Simulation summary

ordered Hf0.6Ti0.4Se2 (C2/m, monoclinic) / rVV10 / calculated Eg 0.00 eV
Ni3Sn (I4/mmm), (100) surface, 7.5 Å film / DFT (r2SCAN) / calculated Eg 0.00 eV [experiment: bulk Ni3Sn (P63/mmc): band gap 0 eV (metallic, no gap)]
F4O2Rb2Te (110) (C2/m, monoclinic), 5.2 Å film / HISS / calculated Eg 6.23 eV
Au4GaSc2Zn (11-20) (R-3m, rhombohedral), 9.2 Å film / HISS / calculated Eg 0.00 eV